First-principles data

According to BLYP, cubic ZnS (under biaxial strain of -1.5% in the (001) plane) (remark: without LO-TO splitting) has a top zone-centre optical mode of 249 cm-1. When unstrained ZnS (F-43m) is measured, the highest zone-centre phonon is 277 cm⁻¹ (Raman scattering at room temperature). According to r²SCAN+SOC, rhombohedral C7 Nb1 Si6 (R3m, No. 160) has a calculated E_g of 0.00 eV. At the GFN1-xTB (tight binding) level, orthorhombic Pb3 Se2 Te1 (Immm, No. 71) shows a cell volume per atom of 27.4 Å³/atom. According to PBEsol, trigonal Al2 O6 Sc1 Y1 (P-3m1, No. 164) has a heat of formation of -3.35 eV/atom. At the PBE level, tetragonal Cu1 H2 In1 O2 (P-4m2, No. 115) (2 GPa) shows a cell volume per atom of 11.0 Å³/atom. At the r2SCAN level, rhombohedral Fe1 O3 Sb1 (R3m, No. 160) (uniaxial strain ∥ [0001]: -1.5%) shows a m_e* of 2.61 m_0. According to SevenNet-0+D3(BJ) (machine-learned potential), orthorhombic Hf1 O7 Sc2 Zr1 (Cmc21, No. 36) (remark: without LO-TO splitting) has a top zone-centre optical mode of 816 cm-1. According to PBEsol, orthorhombic Al4 As3 P1 (Amm2, No. 38) ([001], [010] shear strain component = +1.8%) has a lowest optical-branch frequency at the BZ center (negative for an imaginary mode) of 70.85 cm-1. According to SevenNet-l3i5 (machine-learned potential), hexagonal C2 Si1 Zr1 (P63mc, No. 186) has a C44 of 21.98 GPa, an isotropic Poisson ratio (VRH) of 0.359, a longitudinal sound velocity v_l (polycrystalline) of 6.877 km s⁻¹, a polycrystalline transverse sound velocity of 3.226 km s⁻¹ and a Debye temperature from elastic constants of 450.2 K. At the HSE06 level, PbBiO2Cl (Cmcm) (+4.5% shear strain between [010] and [001]) shows a calculated minimum direct band gap of 3.107 eV. Measurements on PbBiO2Cl (Cmcm) find an optical gap of 2.45 eV (at an unstated temperature, by diffuse reflectance, on a powder). According to PBE+D3, tetragonal H2 Li1 N1 (P42/ncm, No. 138) has an E − E(I-4) of 19.18 meV atom⁻¹. At the r2SCAN level, cubic Eu1 Mg1 (Pm-3m, No. 221) shows an average Fermi velocity of 2.655 10⁵ m/s and a highest spin moment of any atom of 6.561 μ_B.